Relaxed structures from a DFT study of GaAs (F-43m) with Hg on 3.12% of the Ga sites (6.9×10²⁰ cm⁻³); periodic array of neutral dopants, at the undoped r2SCAN lattice

They can include metastable forms, forms that only their symmetry keeps from distorting, and reference structures, such as a clean host or a free molecule. Many lattices were held, and may come from another functional.

A doped cell (32 As, 31 Ga and 1 Hg atoms), relaxed in r2SCAN on the undoped crystal's lattice:
64
Lattice="11.336 0 0 0 11.336 0 0 0 11.336" pbc="T T T"
Hg 0 0 0
Ga 5.668 0 0
Ga 2.85 2.85 0.017
Ga 0 5.668 0
Ga 5.668 5.668 0
Ga 8.485 8.485 0.017
As 7.092 1.416 1.416
As 9.92 4.244 1.416
As 4.267 4.267 1.423
As 1.416 7.092 1.416
As 7.069 7.069 1.423
As 4.244 9.92 1.416
As 1.49 1.49 1.49
As 9.846 9.846 1.49
Ga 5.672 2.832 2.832
Ga 2.832 5.672 2.832
Ga 8.504 5.664 2.832
Ga 5.664 8.504 2.832
Ga 2.85 0.017 2.85
Ga 0.017 2.85 2.85
Ga 11.319 8.485 2.85
Ga 8.485 11.319 2.85
As 9.92 1.416 4.244
As 1.416 9.92 4.244
As 4.267 1.423 4.267
As 1.423 4.267 4.267
As 7.086 4.25 4.25
As 4.25 7.086 4.25
As 9.913 7.069 4.267
As 7.069 9.913 4.267
Ga 0 0 5.668
Ga 5.668 0 5.668
Ga 2.832 2.832 5.672
Ga 8.504 2.832 5.664
Ga 0 5.668 5.668
Ga 5.668 5.668 5.668
Ga 2.832 8.504 5.664
Ga 8.504 8.504 5.672
As 1.416 1.416 7.092
As 7.069 1.423 7.069
As 4.25 4.25 7.086
As 9.913 4.267 7.069
As 1.423 7.069 7.069
As 7.086 7.086 7.086
As 4.267 9.913 7.069
As 9.92 9.92 7.092
Ga 8.485 0.017 8.485
Ga 5.664 2.832 8.504
Ga 11.319 2.85 8.485
Ga 2.832 5.664 8.504
Ga 8.504 5.672 8.504
Ga 0.017 8.485 8.485
Ga 5.672 8.504 8.504
Ga 2.85 11.319 8.485
As 9.846 1.49 9.846
As 1.49 9.846 9.846
As 4.244 1.416 9.92
As 1.416 4.244 9.92
As 7.069 4.267 9.913
As 4.267 7.069 9.913
As 9.92 7.092 9.92
As 7.092 9.92 9.92
Ga 8.485 2.85 11.319
Ga 2.85 8.485 11.319
